copper indium sulfide (CuInS2) [Pna2_1, orthorhombic]
functional: PET-OMat-S (machine-learned potential)
remark: without LO-TO splitting
top zone-centre optical mode: 314 cm^-1
measured: CuInS2 (I-42d): highest zone-centre phonon = 328 cm⁻¹ (infrared spectroscopy)

CaAu2Al [Pnma]
functional: PBEsol
remark: without LO-TO splitting
top zone-centre optical mode: 310 cm^-1

FrAgS [Cmcm, orthorhombic]
functional: PBEsol
remark: without LO-TO splitting
top zone-centre optical mode: 336 cm^-1

VMo [Pm-3m]
functional: vdW-DF3-opt2
remark: without LO-TO splitting
top zone-centre optical mode: 295 cm^-1

MgHf5N6 [C2/m, monoclinic]
functional: PBEsol
remark: without LO-TO splitting
top zone-centre optical mode: 585 cm^-1

Cd4HgSeTe4 [Imm2, orthorhombic]
functional: PET-MAD-S 1.6+D3(BJ) (machine-learned potential)
remark: without LO-TO splitting
top zone-centre optical mode: 181 cm^-1

ZrPbO4 [I4_1/a, tetragonal]
functional: MACE-MPA-0 (machine-learned potential)
remark: without LO-TO splitting
top zone-centre optical mode: 569 cm^-1

TiNb2Mo3 [P4/mmm, tetragonal]
functional: PBEsol
remark: without LO-TO splitting
top zone-centre optical mode: 275 cm^-1

AgTeI [C2/m, monoclinic]
functional: PBEsol
remark: without LO-TO splitting
top zone-centre optical mode: 169 cm^-1

NbFe3Ga2 [P-3m1, trigonal]
functional: MACE-MPA-0 (machine-learned potential)
remark: without LO-TO splitting
top zone-centre optical mode: 253 cm^-1

MgCuZn2Se4 [I-42m, tetragonal]
functional: PET-OMat-S (machine-learned potential)
remark: without LO-TO splitting
top zone-centre optical mode: 270 cm^-1

Y5PtZn4 [P4/mmm, tetragonal]
functional: PBEsol
remark: without LO-TO splitting
top zone-centre optical mode: 183 cm^-1

ScAgZnAl [F-43m, cubic]
functional: SevenNet-0 (machine-learned potential)
remark: without LO-TO splitting
top zone-centre optical mode: 194 cm^-1

Y3PtZn2 [P-3m1, trigonal]
functional: PBEsol
remark: without LO-TO splitting
top zone-centre optical mode: 180 cm^-1

La2YO3 [P-3m1]
functional: SevenNet-0 (machine-learned potential)
remark: without LO-TO splitting
top zone-centre optical mode: 394 cm^-1

half-Heusler NaCdAs
functional: LDA
remark: without LO-TO splitting
top zone-centre optical mode: 217 cm^-1

Ag2HgGeSe3Te [Cm]
functional: MACE-MPA-0 (machine-learned potential)
remark: without LO-TO splitting
top zone-centre optical mode: 218 cm^-1

YPd2Sn [P6_3/mmc, hexagonal]
functional: PBEsol
remark: without LO-TO splitting
top zone-centre optical mode: 185 cm^-1

ScZr7 [Immm, orthorhombic]
functional: PET-OMAD-S (machine-learned potential)
remark: without LO-TO splitting
top zone-centre optical mode: 176 cm^-1

CaScSe2 [P4/nmm, tetragonal]
functional: PET-MAD-S 1.6 (machine-learned potential)
remark: without LO-TO splitting
top zone-centre optical mode: 246 cm^-1

Ca2Au3Zn6 [P-62m, hexagonal]
functional: PBEsol
remark: without LO-TO splitting
top zone-centre optical mode: 216 cm^-1

NaF3 [R-3m, rhombohedral]
functional: PBEsol
remark: without LO-TO splitting
top zone-centre optical mode: 487 cm^-1

InGa4P4As [Cm, monoclinic]
functional: PET-MAD-S 1.6 (machine-learned potential)
remark: without LO-TO splitting
top zone-centre optical mode: 366 cm^-1

BaAg2InSe4 [I-42m]
functional: PET-MAD-S 1.6 (machine-learned potential)
remark: without LO-TO splitting
top zone-centre optical mode: 204 cm^-1

ScSbSeTe2 [C2/m, monoclinic]
functional: rVV10
remark: without LO-TO splitting
top zone-centre optical mode: 235 cm^-1

Co2AlSi [Fm-3m, cubic]
functional: r2SCAN
remark: without LO-TO splitting
top zone-centre optical mode: 377 cm^-1

WMoSeTe3 [Pmn2_1, orthorhombic]
functional: rVV10
remark: without LO-TO splitting
top zone-centre optical mode: 277 cm^-1

Ti3IrRh2 [P4/mmm, tetragonal]
functional: PBEsol
remark: without LO-TO splitting
top zone-centre optical mode: 282 cm^-1

CoPtZn2 [Fm-3m]
functional: PBEsol
remark: without LO-TO splitting
top zone-centre optical mode: 228 cm^-1

TaNbIn [I4mm, tetragonal]
functional: PET-OMAD-S (machine-learned potential)
remark: without LO-TO splitting
top zone-centre optical mode: 192 cm^-1

CaCoPdGe2 [I-4m2, tetragonal]
functional: PET-OMat-S (machine-learned potential)
remark: without LO-TO splitting
top zone-centre optical mode: 246 cm^-1

Rh5Zn [P4/mmm, tetragonal]
functional: PBEsol
remark: without LO-TO splitting
top zone-centre optical mode: 241 cm^-1